DFT results

Within r2SCAN+rVV10, Ag4K2S3 in C2/m is found to have a D_calc of 5.01 g/cm3, an E_hull (compound itself excluded from the hull) of -16 meV/atom and a cohesive energy of the solid of 3.24 eV/atom.

The (112) surface of ZrCuGe2 in P4/nmm was studied in the study of adsorption in HSE06+D4 (starting from r2SCAN's structures), where its adsorption energy ΔE_H calculated with HSE06+D4 equals -0.76 eV, its HSE06-D4 adsorption energy of OH equals -1.39 eV and its hydrogen adsorption energy minus OH adsorption energy from HSE06 with the D4 dispersion correction equals 0.63 eV.

Within r2SCAN meta-GGA, the (001) surface of ScMoGe in I4/mmm is found to have a work function of 2.90 eV.

Within r2SCAN+rVV10, the Ga4Sc3La2 (111) surface in P21/c is found to have a γ_surf of 1.40 J m-2.

Within r2SCAN meta-GGA, Co4Mn3Ge in R-3m is found to have a shear modulus μ of 116 GPa and an E-modulus of 293 GPa.

Within r2SCAN meta-GGA, IrHo2Ge in Amm2 is found to have a D_calc of 11.39 g/cm3, an E_hull (compound itself excluded from the hull) of 22 meV/atom and an electronic density of states at the Fermi level N(EF) of 0.51 per eV per atom.

BaLu2O4 in Pnma was studied in r2SCAN+rVV10, where its magnetic moment equals 0.00 μB per atom.

Within r2SCAN meta-GGA, CoFe6Ge in R-3m is found to have a largest local moment of 2.86 μB, a μ_0M_s of 2.12 T, a magnitude of the spin polarization at the Fermi level of 21 % and an energy of the lowest non-ferromagnetic order relative to the ferromagnetic state of 161 meV per magnetic atom.

Within r2SCAN meta-GGA, the Pb2Pd (100) surface in I4/mcm is found to have a γ_surf of 0.54 J m-2.

Within HSEsol, Cs7CaPd4I24 in Cm is found to have a magnetic moment of 0.00 μB per atom.

Within r2SCAN meta-GGA, cubic Zr2C in Fd-3m is found to have a V/N of 17.5 Å^3/atom.

Within r2SCAN meta-GGA, Ag2NO3I in P212121 is found to have a V/N of 17.4 Å^3/atom. Measurements on it find a volume of 17.69 Å³/atom (diffraction).

AlGa12Y4 in Im-3m was studied in r2SCAN meta-GGA, where its D_calc equals 6.22 g/cm3, its E_hull (compound itself excluded from the hull) equals 39 meV/atom, its cohesive energy of the solid equals 3.70 eV/atom and its electronic density of states at the Fermi level N(EF) equals 0.42 per eV per atom.

CdBa2 in I4/mmm was studied in r2SCAN+rVV10, where its D_calc equals 4.66 g/cm3, its E_hull (compound itself excluded from the hull) equals -10 meV/atom, its cohesive energy of the solid equals 2.18 eV/atom and its electronic density of states at the Fermi level N(EF) equals 1.04 per eV per atom.

Within r2SCAN meta-GGA, Cu3Ni5 in R-3m is found to have a D_calc of 9.33 g/cm3, an E_hull (compound itself excluded from the hull) of 49 meV/atom, a cohesive energy of the solid of 4.30 eV/atom and an electronic density of states at the Fermi level N(EF) of 0.89 per eV per atom.

Within r2SCAN+rVV10, InTcHf2 in Fm-3m is found to have a ΔEf of -0.28 eV/atom.

the Al4MgLa (10-13) surface in P6/mmm was studied in r2SCAN meta-GGA, where its work function equals 3.84 eV.

ZnRu63 in Fmm2 was studied in r2SCAN meta-GGA, where its bulk modulus equals 334 GPa.

ZnCd2O3 in Imm2 was studied in a search for surface states (r2SCAN) (remark: may differ on a face or cut of like energy), where its calculated intrusion of empty surface bands into the bulk gap equals 0.00 eV, its calculated extension of filled surface states into the gap from the valence band edge equals 0.06 eV and its calculated total extent of surface states into the band gap equals 0.06 eV.

Within r2SCAN meta-GGA, PtYP in P-6m2 is found to have a V/N of 19.0 Å^3/atom.

WHf15O32 in Cm was studied in r2SCAN meta-GGA, where its shear modulus μ equals 103 GPa and its E-modulus equals 269 GPa.

Within r2SCAN+rVV10, Dy3Cu6Sn5 in Immm is found to have a shear modulus μ of 55 GPa and an E-modulus of 140 GPa.

Within r2SCAN+rVV10, the Ti2CN (10-14) surface in R-3m is found to have a work function of 3.47 eV.

Rh3CuAl2 in P4/mmm was studied in r2SCAN meta-GGA, where its magnetic moment equals 0.00 μB per atom.

Within r2SCAN meta-GGA, GaCsP in Immm is found to have a magnetic moment of 0.00 μB per atom.

RbCu3O2 in P-3m1 was studied in r2SCAN meta-GGA, where its shear modulus μ equals 9 GPa and its E-modulus equals 24 GPa.

L12 InZr3 was studied in r2SCAN meta-GGA, where its magnetic moment equals 0.00 μB per atom.

CdErCsTe3 in Cmcm was studied in HSE06 hybrid DFT (remark: 4f levels left out), where its calculated min. direct gap equals 2.30 eV and its calculated energy gap including spin-orbit interaction equals 2.01 eV.

θ-Al13Fe4 was studied in r2SCAN meta-GGA, where its D_calc equals 3.98 g/cm3, its E_hull (compound itself excluded from the hull) equals -10 meV/atom, its cohesive energy of the solid equals 4.07 eV/atom and its electronic density of states at the Fermi level N(EF) equals 0.21 per eV per atom. Experimentally, it has a density of 3.8415 g/cm³ (monoclinic, single crystal, X-ray).

Ta2Nb3Mo2 in R-3m was studied in r2SCAN meta-GGA, where its V/N equals 17.2 Å^3/atom.

Within the RPA on parting layers (on PBEsol's orbitals, with r2SCAN+D4's spacing and relaxation), Bi2S2ICl in Pmm2 is found to have a RPA exfoliation energy of 12.3 meV/Å².

Within r2SCAN+rVV10, BaGeN2 in Cmce (non-spin-polarized) is found to have a ΔEf of -0.75 eV/atom.